We ran DFT-r2SCAN on K3Mn2P2F (space group P4/nmm, no. 129) and found that its energy of formation is -1.19 eV/atom.
When Ge3Sb2As2Te3 (space group P1, no. 1) is calculated with vdW-DF3-opt2, the volume is 26.9 Å³/atom.
When ZrSeS (space group P3m1, no. 156) is calculated with DFT-r2SCAN, the density is 4.40 g/cm³.
When Na2PtBr6 (phase not stated) is measured, the formation enthalpy is -221.8 kcal/mol (298 K). When Na2PtBr6 (space group P-31m, no. 162) is calculated with r2SCAN+rVV10, the energy of formation is -0.99 eV/atom.
When Cd2Si2SbAs3 (space group C2, no. 5) is calculated with DFT-HSE06, the theoretical band gap is 1.12 eV.
We ran DFT-r2SCAN on Ca2PbSnTe4 (space group P4/mmm, no. 123) and found that its shear modulus is 25 GPa and its Young's modulus is 63 GPa.
We ran DFT-HSE06 on KCo3CrS5 (space group R3m, no. 160) and found that its band gap by HSE06 is 2.05 eV.
When AsSeI (space group C2/m, no. 12) is calculated with r2SCAN+rVV10, the energy of formation is -0.18 eV/atom.
When Mn5H2F8 (space group I41md, no. 109) is calculated with r2SCAN+U, the density is 3.73 g/cm³ and the energy above competing phases is 33 meV/atom.
We ran DFT-r2SCAN on K2Li3FeO4 (space group P21/c) and found that its density is 2.94 g/cm³, its energy above competing phases is -10 meV/atom and its cohesive energy is 4.09 eV/atom.
We ran DFT-r2SCAN on Sm5Ge3C (space group P63/mcm, no. 193) and found that its volume is 24.3 Å³/atom.
When Tl2HgHfTe4 (space group I-42m, no. 121) is calculated with DFT-HSE06, the theoretical band gap is 1.49 eV.
We ran DFT-r2SCAN on VRe2Mn (space group Fm-3m, no. 225) and found that its volume is 13.7 Å³/atom.
When Rb2ZrF6 (space group P-3m1) is calculated with DFT-r2SCAN, the shear modulus is 15 GPa and the Young's modulus is 37 GPa.
Experimentally, ZnSO4 (Pnma) has a volume of 11.48 Å³/atom (diffraction). We ran DFT-r2SCAN on ZnSO4 (space group P3121, no. 152) and found that its volume is 13.1 Å³/atom.
Experiment gives BiIrTe (pyrite type, Pa-3) a density of 12.79 g/cm³ (298 K, X-ray density). We ran DFT-r2SCAN on BiIrTe (space group Pmn21) and found that its density is 11.90 g/cm³, its energy above competing phases is -80 meV/atom, its cohesive energy is 4.17 eV/atom and its states at Fermi level is 0.127 per eV per atom.
We ran DFT-r2SCAN on VCrB4 (space group R-3m, no. 166) and found that its energy of formation is -0.55 eV/atom.
We ran HSEsol on LaInSe2 (space group Fm-3m, no. 225) and found that its energy of formation is -1.37 eV/atom.
We ran DFT-r2SCAN on GdCo4B (space group P6/mmm, no. 191) and found that its theoretical band gap is 0.00 eV.
When VP2O7 (space group P1, no. 1) is calculated with r2SCAN+U, the theoretical least direct gap is 1.74 eV.
When NiMnO2(OH)2 (space group Fdd2, no. 43) is calculated with DFT-r2SCAN, the energy of formation is -1.47 eV/atom.
We ran DFT-r2SCAN on Th3B2C3 (space group P2/m) and found that its net moment is 0.00 μB/atom.
When LiLaS2 (space group Pna21, no. 33) is calculated with DFT-r2SCAN, the volume is 24.5 Å³/atom.
When PNH2I4 (space group P1) is calculated with optB86b-vdW, the density is 4.27 g/cm³ and the energy above competing phases is 221 meV/atom.